Computed values

ordered CaMgAu₂Al₀.₅Ga₀.₅ (C222, #21), -4.5% equibiaxial strain in (010), other strain components zero by SCAN (remark: doubtful) -> average DOS within approximately ±0.2 eV of the Fermi level 0.389 states/eV per atom
ScIn₃O₆ (Pmn2₁, #31) by r²SCAN+D3(BJ)-ATM (remark: doubtful) -> hole effective mass mh* harmonically averaged over directions 4.454 m_e
ordered K₃AuI₀.₅Br₁.₅ (C2, #5) by LDA (remark: doubtful) -> average electron effective mass 0.74 m_e
Cs₂AgRhCl₆ (P-3m1, #164), +1% (10-10) biaxial strain by GGA-PBEsol -> low-frequency dielectric constant 6.9
Ag₂BiGaO₄ (P-3m1, #164) by GGA-PBEsol -> computed band-gap energy 0.54 eV
Sc3CoAl3Sn2 (P-62m) by PBEsol+DMFT -> largest persistent d-electron local moment in the paramagnet 0.086 μ_B, largest unscreened (instantaneous) d-shell local moment 1.385 μ_B, quasiparticle mass renormalization 1.065
Lu3TeS2 (P-3m1) by PET-OMat-S (machine-learned potential) -> C44 59.97 GPa, Hill-averaged Poisson ratio 0.327, polycrystalline longitudinal sound velocity 3.784 km/s, vt (polycrystal) 1.918 km/s, Debye temperature from elastic constants 228.3 K
In₂Ga₄NP₄As (P1, #1), +1% (100) biaxial strain by HSE06 (remark: without LO-TO splitting) -> ω_max(Γ) 538 1/cm
2H-SnS₂, under +1.5% shear between [1-100] and [0001] by rev-vdW-DF2 (remark: doubtful: the differences between the cells may be largely numerical noise or rounding) -> κL,c(300 K) 2.097 W/m-K [experiment: SnS2 (P-3m1): thermal conductivity = 3.45 W/(m K) (nanostructure, 16 nm, in the basal plane, 295 K, microfabricated thermoelectric measurement platform)]
chalcopyrite CuBSe₂ (I-42d, #122) by r²SCAN -> isotropic shear modulus μ (Hill approximation) 54.38 GPa, Young's modulus (Voigt–Reuss–Hill average) 137.7 GPa, C11 151.3 GPa, C12 69.44 GPa, C13 75.20 GPa, C33 139.7 GPa
GaAl4PAs4 (Imm2) by HSE06 -> volume per atom 22.4 Å³ per atom
AlNb₄ (C2/m, #12) by r²SCAN -> avg. NN distance at the Al site (14 neighbors) 3.030 Å
Zr3CoAu5Al3 (Imm2) by EAM (force field) (remark: doubtful: it relaxed to a cell whose proportions differ from the given one's by over 8%) -> compression modulus 98 GPa
CdBe₃S₃Se (Pmm2, #25), -3% [100] uniaxial strain by r²SCAN -> lowest zone-centre optic mode frequency (negative when imaginary) 66.53 1/cm
TaW₅ (P-1, #2) by GGA-PBEsol -> volume per atom 16.0 Å³ per atom
Ta2Zr3 (Fmmm) by HSE06 -> volume per atom 20.9 Å³ per atom
Rb₂PtSe₂ (Immm, #71), +3.6% equibiaxial strain in (100), other strain components zero by B3LYP -> computed band-gap energy 2.26 eV
HfMoSe4 (C2/m) by r²SCAN+rVV10 -> volume per atom 23.5 Å³ per atom
Hf₂TaMoS₄Se₄ (C2/m, #12) by HSE06+D3(BJ) (remark: not the ground state) -> formation energy from the elements -1.23 eV atom⁻¹
CsTlIn₂Br₄ (P2/m, #10) by BLYP (remark: doubtful) -> hole effective mass mh* harmonically averaged over directions 1.502 m_e
Zr₃Ti₃Ge₂Sb (P-62m, #189) by HSE06 -> computed band-gap energy 0.00 eV
CsCaAs (P4/nmm, #129) by GGA-PBEsol -> orientationally averaged refractive index in the long-wavelength limit 2.510
Ti2RuCu (P4/mmm) by SevenNet-0 (machine-learned potential) (remark: without LO-TO splitting) -> ω_max(Γ) 221 1/cm
LaPdTe (P-6m2) by GGA-PBEsol -> Debye temperature from elastic constants 258.3 K